DFT results

crystal	space group	system	theory	volume [Å3/atom]	observed
CuAl	Pm3̄m	-	DFT (r2SCAN)	12.9	CuAl (C2/m): volume 14.03 Å³/atom (diffraction)
Na₂O	Fd3̄m	-	hybrid DFT (HSE06)	40.7	Na2O (Fm-3m): volume 14.25 Å³/atom (diffraction)
Mg₃CoAu₂	P4/mmm	-	DFT (LDA)	15.4	-
Cd₂Hg₂SSe₃	P3m1	-	DFT (r2SCAN)	28.4	-
ScInS₂	P6₃/mmc	-1% biaxial strain parallel to (101̄0)	DFT-PBEsol	21.1	-
LaVS₄	I4₁/a	-	DFT (LDA)	22.2	-
USSe	Pnma	+0.5% uniaxial strain along [100]	hybrid DFT (HSE06)	22.1	-
Nb11W	Immm	-	DFT (r2SCAN)	17.8	-